First-principles data

TiV2MoO10 (space group P21, monoclinic)
functional: HSE06
calculated lowest direct bandgap: 3.40 eV

zirconium nitride fluoride (space group R-3m, rhombohedral)
functional: r²SCAN+rVV10
calculated lowest direct bandgap: 2.64 eV

Ge5SiAs4 (space group C2/m, monoclinic)
functional: HSE06
calculated lowest direct bandgap: 1.93 eV
calculated band gap including spin-orbit coupling: 1.81 eV

alpha-quartz silica (space group P3221, trigonal)
functional: PBEsol
calculated lowest direct bandgap: 6.01 eV
experiment: SiO2 (P42/mnm): optical gap 8.75 eV (single crystal, 290 K, optical absorption threshold)

LiCaAs (space group Pnma)
functional: HSE06
calculated lowest direct bandgap: 1.80 eV
calculated band gap including spin-orbit coupling: 1.73 eV

CsKGe2 (space group P23)
functional: HSE06
calculated lowest direct bandgap: 1.34 eV

Ga2Ge2O7 (space group P2/m, monoclinic)
functional: HSE06
calculated lowest direct bandgap: 3.86 eV

Pb2SnO4 (space group P42/mbc)
functional: r²SCANh
calculated lowest direct bandgap: 3.44 eV
density: 8.11 g/cm³
decomposition energy (negative if stable): -23 meV atom⁻¹

TaAsO4 (space group P21/c, monoclinic)
functional: HSE06
calculated lowest direct bandgap: 4.60 eV
calculated band gap including spin-orbit coupling: 4.38 eV

Rb2CaHfO4 (space group P2/c)
functional: HSE06
calculated lowest direct bandgap: 5.33 eV

Y3AsSe3 (space group Pm-3m, cubic)
functional: HSE06
calculated lowest direct bandgap: 0.82 eV
calculated band gap including spin-orbit coupling: 0.68 eV

Cs2MgF4 (space group I4/mmm, tetragonal)
functional: HSE06
calculated lowest direct bandgap: 8.60 eV

calcium selenite (space group P21/c, monoclinic)
functional: r²SCANh
calculated lowest direct bandgap: 5.92 eV
density: 3.94 g/cm³
decomposition energy (negative if stable): -88 meV atom⁻¹

Nb2Mo3O14 (space group Imm2, orthorhombic)
functional: HSE06
calculated lowest direct bandgap: 2.98 eV
calculated band gap including spin-orbit coupling: 2.53 eV

LiTaO2 (space group P63/mmc, hexagonal)
functional: HSE06
calculated lowest direct bandgap: 2.71 eV

Ca2YAl3Hf2O12 (space group I41/acd, tetragonal)
functional: HSE06
calculated lowest direct bandgap: 6.45 eV

hafnium germanate (space group I41/amd, tetragonal)
functional: HSE06
calculated lowest direct bandgap: 6.26 eV

BiCrO3 (space group Pnma)
functional: HSE06
calculated lowest direct bandgap: 3.55 eV
density: 8.90 g/cm³
decomposition energy (negative if stable): 43 meV atom⁻¹
experiment: BiCrO3 (perovskite, C2/c): density 8.715 g/cm³ (from unit-cell volume)

Zn3PdO4 (space group P42/mmc, tetragonal)
functional: HSE06
calculated lowest direct bandgap: 2.44 eV
calculated band gap including spin-orbit coupling: 1.79 eV

gallium arsenate (space group P-421m, tetragonal)
functional: r²SCAN+rVV10
calculated lowest direct bandgap: 1.56 eV

KBeSb (space group P4/nmm, tetragonal)
functional: HSE06
calculated lowest direct bandgap: 0.60 eV

alpha-germanium telluride (space group R3m, rhombohedral)
functional: HSE06
calculated lowest direct bandgap: 0.95 eV
calculated band gap including spin-orbit coupling: 0.68 eV
experiment: optical gap 0.5 eV

molybdenum trioxide (space group I23, cubic)
functional: HSE06
calculated lowest direct bandgap: 2.68 eV
density: 4.30 g/cm³
decomposition energy (negative if stable): 6 meV atom⁻¹
experiment: MoO3 (molybdite, orthorhombic, Pnma): density 4.692 g/cm³ (294 K); MoO3 (orthorhombic alpha-MoO3, Pnma): smallest direct gap 3.2 eV (nanostructure, diffuse reflectance spectroscopy)

LiAg2CuSi2S6 (space group Pc)
functional: HSE06
calculated lowest direct bandgap: 2.93 eV
calculated band gap including spin-orbit coupling: 2.90 eV
density: 3.66 g/cm³
decomposition energy (negative if stable): 15 meV atom⁻¹

CuAl2TaN4 (space group P-3m1, trigonal)
functional: r2SCAN
calculated lowest direct bandgap: 0.31 eV

KScO2 (space group I-42d, tetragonal)
functional: HSE06
calculated lowest direct bandgap: 5.20 eV
density: 2.69 g/cm³
decomposition energy (negative if stable): 67 meV atom⁻¹
experiment: KScO2 (α-NaFeO2 type, R-3m): density 3.46 g/cm³ (powder)

Gd3Sb5O12 (space group I-43m, cubic)
functional: HSE06
calculated lowest direct bandgap: 4.26 eV

CdZnSeS (space group Pmn21, orthorhombic)
functional: HSE06
calculated lowest direct bandgap: 2.25 eV
calculated band gap including spin-orbit coupling: 2.16 eV
experiment: Cd0.5Zn0.5S0.5Se0.5 (wurtzite, P63mc): band gap 2.45 eV (film, 300 K, optical transmission)

La2OTe2 (space group C2/m, monoclinic)
functional: r2SCAN
calculated lowest direct bandgap: 1.62 eV

ZnBe2Te3 (space group Cmc21, orthorhombic)
functional: HSE06
calculated lowest direct bandgap: 3.03 eV

K2GeAs2 (space group Ibam, orthorhombic)
functional: HSE06
calculated lowest direct bandgap: 1.60 eV
calculated band gap including spin-orbit coupling: 1.54 eV

Cd9(OH)2I2Cl4F10 (space group P-3m1, trigonal)
functional: HSE06+D3
calculated lowest direct bandgap: 2.10 eV
density: 5.51 g/cm³